Simulation summary

Task: estimate the CHGNet 0.3.0 (machine-learned potential) result for Ru4Ir (space group P-3m1) (-1% uniaxial strain along [0001]).
Answer: E(ε) − E(0) 0.973 meV atom⁻¹ and uniaxial stress (+ tensile, − compressive) -2.502 GPa

Q: What does PBEsol give for Ba2CuO2Cl (space group R-3m) (+1% biaxial strain in the (0001) plane)?
A: The relative change in the (0001) interplanar spacing is -1.020 %.

Q: What does SevenNet-l3i5 (machine-learned potential) give for YGaSi (space group P-62m)?
A: The cell volume per atom is 20.1 Å³/atom.

Q: What does HSE06 give for ordered GaSe0.75S0.25 (space group P3m1)?
A: The calculated electronic band gap is 1.84 eV.

Task: estimate the PBEsol result for tetragonal magnesium fluoride.
Answer: mass per unit volume 3.165 g cm⁻³, average nearest-neighbor distance ⟨d_NN⟩ 1.984 Å, unit cell dimension a 4.626 Å, c-axis length 3.055 Å and average distance from the Mg site to its 6 nearest neighbors 1.993 Å
Experiment gives it a density of 3.127 g/cm³ (298 K) and a = 4.62 Å (tP6).

Q: What does PBEsol give for ordered Ge1.5Si1.5N4 (space group P-6) (+1% uniaxial strain along [0001]) (remark: doubtful)?
A: The hole effective mass (harmonic mean over directions) is 1.374 m0.

Q: What does PBEsol give for Fe3Ni (space group Pm-3m) (on the lattice of Fe3Pt)?
A: The DOS within ~0.2 eV of E_F is 1.238 states/eV per atom, the ⟨v_F⟩ is 2.771 10⁵ m/s, the spin polarisation near the Fermi level is -71.40 % and the highest spin magnetic moment among all atomic sites is 2.648 Bohr magnetons.

Task: estimate the r2SCAN result for a free-standing 2D crystal of MoSeTe (+1.2% biaxial strain in its plane).
Answer: E(ε) − E(0) 3.701 meV atom⁻¹ and average in-plane stress (tensile positive) 1.434 N/m

Task: estimate the PBE+D3(BJ) result for aluminum thiophosphate (space group P-42c) (+2.4% biaxial strain in the (001) plane, other dimensions held).
Answer: lowest optical phonon frequency at Γ (imaginary shown as negative) 61.51 1/cm, mean electronic dielectric constant ε_∞ 4.485, direction-averaged n(0) 2.118 and extraordinary minus ordinary refractive index -0.033

Task: estimate the PBE result for ordered Mg0.25Cd0.25Zn0.5O (space group Pm) (remark: doubtful).
Answer: total (electronic + ionic) dielectric constant 11.1

Task: estimate the r2SCAN result for TiRuO4 (space group P-421m) (+1% uniaxial strain along [001], other dimensions held).
Answer: DOS within ~0.4 eV of E_F 0.477 states/eV per atom

Q: What does WC give for InGaAsBi (space group Pmm2) (remark: doubtful)?
A: The DOS within ~0.2 eV of E_F is 0.104 states/eV per atom.

Q: What does rev-vdW-DF2 give for beta-tin selenide (space group Cmcm)?
A: The longest Sn–neighbour distance in the first coordination sphere is 3.024 Å.

Q: What does PET-OMat-S+D3(BJ) (machine-learned potential) give for ordered Ge0.5Si2.5N4 (space group I-4)?
A: The cell volume per atom is 9.9 Å³/atom.

Q: What does GLLB-SC give for mercury sulfide (space group P3_221)?
A: The electron band mass is 0.63 m0.
Experimentally, HgS (zinc blende, F-43m) has an electron mass of 0.05 m_e.

Q: What does PET-MAD-S 1.6 (machine-learned potential) give for Hf2Nb2Mo2C5 (space group Cm) (+1.6% biaxial strain in the (001) plane)?
A: The cell volume per atom is 12.5 Å³/atom.

Q: What does PBEsol give for ordered Mg0.5Zn0.5O (space group R3m) (+0.8% biaxial strain in the (0001) plane)?
A: The cell volume per atom is 12.0 Å³/atom.

Task: estimate the SevenNet-0 (machine-learned potential) result for Ba2RuSnO6 (space group Fm-3m).
Answer: K_0 138 GPa

Task: estimate the PBE result for ZnTlGaO4 (space group R3m) (-2% uniaxial strain along [11-20]).
Answer: electron band mass 0.11 m0

Task: estimate the PBE+D3(BJ) result for Mg2CaHgO4 (space group R3m) (at 15 GPa).
Answer: volume strain ε_V -8.799 %

Q: What does PBE give for BaMg2Sb2 (space group P-3m1)?
A: The cell volume per atom is 33.0 Å³/atom.
When it is measured, the volume is 31.92 Å³/atom (diffraction).

Q: What does GW (G₀W₀@PBE) give for LiPF4 (space group P-43m)?
A: The calculated electronic band gap is 6.28 eV.

Q: What does PBEsol give for CaZnPt2F12 (space group P-1)?
A: The cell volume per atom is 13.0 Å³/atom.

Q: What does HSE03 give for CoNiTi2O6 (space group R3) (+1.2% uniaxial strain along [0001]) (remark: not the ground state)?
A: The calculated electronic band gap is 3.29 eV.